Simulation summary

Ti₄VCN₄ in R3m, +1.5% isotropic strain within the (0001) plane / DFT-PBE / lattice parameter a 3.045 angstrom / cell length c 36.31 angstrom / crystal density 5.304 g/cc / avg. NN distance rNN 2.125 angstrom / shortest N–neighbor distance in the first coordination shell 2.102 angstrom / longest N bond length in the first coordination shell 2.162 angstrom
NiCuO₄ in Amm2 / r2SCAN+rVV10 / calculated band gap 0.00 eV
HfWTi₂O₈ in P-4m2 / DFT-PBE / lattice parameter a 3.922 angstrom / cell length c 9.832 angstrom / crystal density 6.434 g/cc / avg. NN distance rNN 1.984 angstrom / shortest Hf–neighbor distance in the first coordination shell 2.032 angstrom / longest Hf bond length in the first coordination shell 2.144 angstrom
AlBiFe₂O₆ in R3 / MACE-MPA-0 (machine-learned potential) / stiffness matrix element C44 54.72 GPa
cadmium diiodide, sheet / DFT-PBEsol / average two-dimensional elastic modulus E2D 24.35 N/m
Cs₂Pb₂Cl₃Br₃ in Pmmm / DFT-PBEsol / min. optical phonon freq. at Γ (imag. as negative) -30.88 cm^-1
TaVC2 in P-6 / MACE-MPA-0 (machine-learned potential) / stiffness matrix element C44 88.85 GPa / ν (Hill average) 0.430
In₂PAs in Cm / PBE+D3(BJ) / ΔHf -0.17 eV atom⁻¹
AlGe₂TaO₆ in Fm-3m, pressurized to 5 GPa / r2SCAN+rVV10 / conduction-band effective mass 0.28 m0
hafnium(IV) telluride, sheet / DFT-r2SCAN (remark: doubtful: the gap is so narrow that the bands may be crossed or inverted) / calculated Eg^dir 0.853 eV
PbGe₃ in Cmcm, in the SnGe₃ lattice / DFT-PBE / avg. NN distance rNN 2.514 angstrom / ⟨d⟩ from the Pb site to its 4 NNs 2.705 angstrom
LaNbO4 in P-4m2 / vdW-DF2 / hole conductivity effective mass (directional harmonic mean) 7.888 m0
MnFe₇B₄ in Cmm2 / DFT-PBEsol / lattice parameter a 4.134 angstrom / b-axis length 7.083 angstrom / cell length c 7.044 angstrom / crystal density 7.875 g/cc / avg. NN distance rNN 2.111 angstrom / shortest Mn–neighbor distance in the first coordination shell 2.140 angstrom
fcc aluminium / DFT-PBEsol / atomic volume 16.2 Å^3/atom; vs experiment: volume 16.41 Å³/atom (diffraction)
Na₅LiS₆ in Amm2, -0.75% isotropic strain within the (001) plane / HSE06@PBE / calculated band gap 1.71 eV
1T-HfS2 in P-3m1 / optB88-vdW / min. optical phonon freq. at Γ (imag. as negative) 146.5 cm^-1
Na₂VOF₅ in P3₁ / DFT-r2SCAN / net magnetic moment μ 0.00 μ_B/atom
Na₄SSe in P4/mmm, +1% isotropic strain within the (001) plane / AM05 / calculated Eg^dir 2.289 eV
ScGa₂AlO₆ in R3 / SevenNet-l3i5 (machine-learned potential) / stiffness matrix element C44 78.30 GPa / ν (Hill average) 0.307 / vL (polycrystal) 7.790 km s⁻¹ / transverse acoustic velocity vT in polycrystalline form 4.109 km s⁻¹ / θD from elastic constants 632.1 K
Ga₅As₂Sb₃ in R3m / PET-OMat-S (machine-learned potential) / ΔHf -0.19 eV atom⁻¹
Ir₂Cu in I4/mcm / MACE-MPA-0 (machine-learned potential) / atomic volume 13.7 Å^3/atom
K₃TaNb₂O₉ in P4/mmm / SevenNet-0 (machine-learned potential) / min. optical phonon freq. at Γ (imag. as negative) -192.2 cm^-1
SnGeO4 in I41md, +3% biaxial strain in the (001) plane / DFT-PBEsol / conduction-band effective mass 0.19 m0
LaRhGe₃ in I4mm / DFT-PBEsol / atomic volume 19.4 Å^3/atom